r²SCAN gives CoCuGa₂ (Fm-3m, cubic) an energy of formation of 0.0 eV per atom.
r2SCAN+U predicts that lammerite (Cu3(AsO4)2) (P21/c) has an energy of formation of -1.2 eV per atom. In the lab, it shows a formation enthalpy of -1522.6 kJ/mol (298 K).
r2SCAN+rVV10 predicts that HgBeSe₂ (R3m, rhombohedral) has an energy of formation of -0.5 eV per atom.
r²SCAN gives Mg₄Fe₄Co₂AlGe₆ (Cmm2, orthorhombic) an energy of formation of -0.1 eV per atom.
r2SCAN+rVV10 gives Al₄Si₂C₅ (R-3m, rhombohedral) an energy of formation of -0.2 eV per atom.
r²SCAN predicts that ThC (P-62m) has an energy of formation of -0.1 eV per atom. When ThC (Fm-3m) is measured, the formation enthalpy is -123.8 kJ/mol (298 K, standard enthalpy of formation).
r2SCAN+rVV10 gives BiAsS3 (P21/c) an energy of formation of -0.3 eV per atom.
r²SCAN predicts that Cu₄GeO₄ (I4₁/a, tetragonal) has an energy of formation of -0.8 eV per atom.
r2SCAN+U+rVV10 predicts that Cr2Ru2O11 (R-3m) has an energy of formation of -1.3 eV per atom.
r2SCANh gives Li₂PtS₃ (P-31m, trigonal) an energy of formation of -1.0 eV per atom.
r²SCAN gives Nb3In6Si (P-6m2) an energy of formation of -0.1 eV per atom.
r2SCAN+U predicts that CrV₃O₈ (P1, triclinic) has an energy of formation of -2.4 eV per atom.
r²SCAN predicts that ZrFe₂Co₂Al₈ (P4/nmm, tetragonal) has an energy of formation of -0.4 eV per atom.
r2SCAN+rVV10 predicts that germanium(IV) selenide (P-3m1, trigonal) (no spin) has an energy of formation of -0.2 eV per atom. Measurements on GeSe2 (phase not stated) find a formation enthalpy of -93.2 kJ/mol (single crystal, 298.15 K, mean of two discrepant calorimetric methods, uncertainty 12 kJ/mol, fluorine combustion).
r²SCAN gives Y₂RhSb (Pnma, orthorhombic) an energy of formation of -1.0 eV per atom.
r2SCAN+rVV10 gives Cd₅SeS₄ (R3m, rhombohedral) an energy of formation of -0.8 eV per atom.
r2SCAN+rVV10 predicts that CuAuSe (I4₁/a, tetragonal) has an energy of formation of 0.1 eV per atom.
r²SCAN gives Nb₂Fe (P-3m1, trigonal) an energy of formation of 0.1 eV per atom.
r²SCAN gives La₂Fe₄AlSi₃ (Amm2, orthorhombic) an energy of formation of -0.4 eV per atom.
r²SCAN gives Cd₂Zn₃O₅ (C2, monoclinic) an energy of formation of -1.4 eV per atom.
r2SCAN+rVV10 predicts that BiTa₂S₇ (I4/mcm, tetragonal) has an energy of formation of -0.5 eV per atom.
r²SCAN predicts that FeRu (P6₃/mmc, hexagonal) has an energy of formation of 0.1 eV per atom.
r²SCAN gives ReSi₃ (Pm-3n, cubic) (no spin) an energy of formation of 0.2 eV per atom.
r2SCAN+rVV10 predicts that PbTiO₄ (P2₁/c, monoclinic) has an energy of formation of -2.1 eV per atom.